DFT results

Formula	Space group	System	Method	Remark	Result	experiment
Al3B8	P6/mmm, No. 191	-	r2SCAN meta-GGA	-	calculated density 2.83 g/cm³; E_compound − E_competing phases 59 meV/atom; cohesive energy 5.48 eV per atom; total density of states (TDOS) at E_F 0.17 per eV per atom	-
HfSnO4	Cmmm, No. 65	temperature: 300	HSE06 hybrid DFT	-	c-axis lattice thermal conductivity at 300 K from the Boltzmann transport equation with HSE06 47.86 W/(m·K)	-
Mg2Ti2WN5	P63/mmc, No. 194	-	r2SCAN meta-GGA	-	bulk elastic modulus 256 GPa	-
V4CAs3	P63/mmc	spin-orbit: if heavy	isotropic Eliashberg theory in r²SCAN	-	r2SCAN-based isotropic Migdal–Eliashberg critical temperature corrected for spin-orbit interaction where applicable 0.0 K	-
CdSb2O4	P42/mbc	(210) surface	r2SCAN meta-GGA	-	specific surface energy 0.41 J/m2	-
LiMg	Fd-3m, No. 227	-	r2SCAN meta-GGA	-	rigidity modulus 13 GPa; tensile modulus 33 GPa	-
Mg4NiO5	P-3m1, No. 164	temperature: 300	r²SCAN+U	-	four-phonon scattering fraction for heat-carrying modes at 300 K from the Boltzmann transport equation with r2SCAN+U 8.7 %; thermal-conductivity-weighted median phonon mean free path Λ_50 at 300 K (Boltzmann transport, r2SCAN with Hubbard U) 22.4 nm; Δκ_lat/κ_lat on full isotopic enrichment of every element (r2SCAN+U, 300 K) 9.9 %	-
hexagonal ZnIn2S4	P-3m1, No. 164	-	r²SCAN+rVV10	-	volume per atom 23.1 Å³ per atom	volume = 22.63 Å³/atom (diffraction)
Al3VO7	R3m, No. 160	temperature: 300	Boltzmann equation in the hybrid HSE06	-	average lattice thermal conductivity at 300 K from the Boltzmann transport equation (HSE06) 9.55 W/(m·K); lattice thermal conductivity along the least conductive direction at 300 K (BTE, HSE06) 9.51 W/(m·K); ratio of largest to smallest principal lattice thermal conductivity at 300 K from the phonon Boltzmann equation at the HSE06 level 1.01; mean frequency-normalised phonon linewidth at 300 K from HSE06 Boltzmann transport 2.02 %; relative coherence contribution to the lattice thermal conductivity at 300 K (BTE, HSE06) 5.74 %	-
trirutile-type Bi2MgO6	-	-	r²SCAN+rVV10	-	calculated density 7.88 g/cm³; E_compound − E_competing phases 13 meV/atom; cohesive energy 4.12 eV per atom	-
PbCoSiO4	P63	temperature: 300	Boltzmann equation in r²SCAN+U	-	mode-averaged phonon linewidth normalized by frequency at 300 K in r2SCAN with a Hubbard U correction 4.4 %; r2SCAN+U coherence fraction κ_C/(κ_P + κ_C) at 300 K 38 %	-
Na3AgAu2Se3	Pnma, No. 62	-	r²SCANh	without LO-TO splitting	highest-frequency Γ mode without LO–TO splitting 244 cm⁻¹	-
Tl4RaSe7	Pmn21, No. 31	-	r2SCAN meta-GGA	-	computed minimum direct band gap 0.67 eV; computed E_gap with SO coupling 0.63 eV	-
CoCuSi	Pnma, No. 62	spin-restricted	r2SCAN meta-GGA	-	volume per atom 10.9 Å³ per atom	-
Zr3Ni3Sb4	I-43d	-	r2SCAN meta-GGA	-	calculated density 8.28 g/cm³; E_compound − E_competing phases 16 meV/atom; cohesive energy 4.84 eV per atom	-
NaLiCu2Sn4Te4Se2	P3m1	-	HSE06 hybrid DFT	-	computed minimum direct band gap 0.97 eV; computed E_gap with SO coupling 0.76 eV; calculated density 5.77 g/cm³; E_compound − E_competing phases 34 meV/atom	-